DFT results

| Crystal | Space group | System | expt. | Theory | Remark | Volume [A^3/atom] |
|---|---|---|---|---|---|---|
| InRh6Ir | P4/mmm | - | - | PET-OMAD-S (machine-learned potential) | - | 14.2 |
| CuLaCaSSe2 | Cmcm | - | - | PET-MAD-S 1.6 (machine-learned potential) | - | 24.0 |
| C10H8BI2N2 | P-1 | - | - | r2SCAN+D3(BJ) | - | 12.8 |
| Bi4Zn2Sr2CaBa | Cm | -1.5% equibiaxial strain in (001) | - | PET-OMat-S (machine-learned potential) | - | 34.4 |
| Ti4Sr4O11 | Amm2 | - | - | MACE-MPA-0 (machine-learned potential) | - | 13.1 |
| WNb11 | Immm | uniaxially strained by -1.5% along [010] | - | PET-MAD-S 1.6 (machine-learned potential) | - | 18.0 |
| Al3AgTi | P3m1 | under 20 GPa | - | GGA-PBEsol | - | 15.3 |
| orthorhombic MoSrO3 | - | -0.8% equibiaxial strain in (001) | - | HSE03 | doubtful | 12.3 |
| Ga2SrAsPO7 | R3 | - | - | HSE | - | 16.0 |
| TaYNiSrO6 | F-43m | - | - | SevenNet-0 (machine-learned potential) | - | 12.6 |
| Pd5Pt2Mn3 | P4/mmm | - | - | optPBE-vdW | - | 15.3 |
| Mn2SrTe3 | P-3m1 | - | - | r²SCAN | not the ground state | 29.1 |
| C2H6Cd | P2_1/c | - | volume 11.16 Å³/atom (150 K, diffraction) | r2SCAN+D3(BJ) | - | 10.0 |
| Ni4Ti3 | I4/mmm | - | Ni4Ti3 (R-3): volume 13.03 Å³/atom (293 K, diffraction) | EAM (force field) | doubtful: it relaxed to a cell whose proportions differ from the given one's by over 8% | 13.8 |
| BiPd6Eu | Cmmm | - | - | SevenNet-l3i5 (machine-learned potential) | - | 18.1 |
| C10H10Br2N2Pd | C2/m | -3% equibiaxial strain in (100) | - | rVV10 | - | 11.8 |
| C7H8N4S | P21 | -1% biaxial strain in the (001) plane | unstrained C7H8N4S (P21): volume 10.49 Å³/atom (296 K, diffraction) | rVV10 | - | 9.8 |
| Ga4B3N6As | R3m | - | - | GGA-PBEsol | - | 10.1 |
| Sc4Mn4PbSi3 | I4mm | no spin | - | GGA-PBEsol | - | 16.2 |
| Pb5Pt2 | R-3m | - | - | r²SCAN | - | 27.0 |
| Ti2Ta5 | R-3m | - | - | MACE-MPA-0 (machine-learned potential) | - | 17.9 |
| MoW4Nb3 | P4/mmm | - | - | TPSS | - | 16.5 |
| In5N4Sb | R3m | - | - | MACE-MPA-0 (machine-learned potential) | - | 20.4 |
| Al3Cu2NiHfSc2 | Amm2 | +1.2% equibiaxial strain in (001) | - | r²SCAN | - | 16.3 |
| SOI2 | P2_1/m | - | - | rev-vdW-DF2 | - | 29.4 |
| AlB2-type YSi2 | - | uniaxially strained by -1% along [0001] | unstrained YSi2 (P6/mmm): volume 17.71 Å³/atom (diffraction) | SevenNet-l3i5 (machine-learned potential) | - | 19.2 |
| Sn2PdNi9 | P4/mmm | - | - | MACE-MPA-0 (machine-learned potential) | - | 12.7 |
| SnFeRuZr | F-43m | - | - | optPBE-vdW | - | 16.3 |
| InCd2AgS4 | Cm | - | - | DFT-LDA | - | 23.6 |
| InMo3O9 | P6mm | uniaxially strained by +1.2% along [0001] | - | r²SCAN | - | 14.4 |
| AuTlS2 | Cmcm | - | - | r²SCAN | - | 28.9 |
| BSe | R-3m | under 1 GPa | - | rev-vdW-DF2 | - | 15.8 |